First-principles data

With MVS, we obtain for Al5C3N in P63mc (+3% biaxial strain in the (10-10) plane) a calculated energy band gap of 0.9 eV. In experiments on unstrained Al5C3N (alloy, P63/mmc), the band gap is 2.2 eV.
Calculations on HfPtS3Se in Cm with HSE06 yield a calculated energy band gap of 1.1 eV.
Calculations on NiAs-type PtSn with AM05 yield a calculated energy band gap of 0.0 eV. As measured, it has a band gap of 0 eV (B8_1, a metal, no gap).
With AM05, we obtain for L12 CrPt3 in Pm-3m (+2.25% biaxial strain in the (110) plane) a calculated energy band gap of 0.0 eV.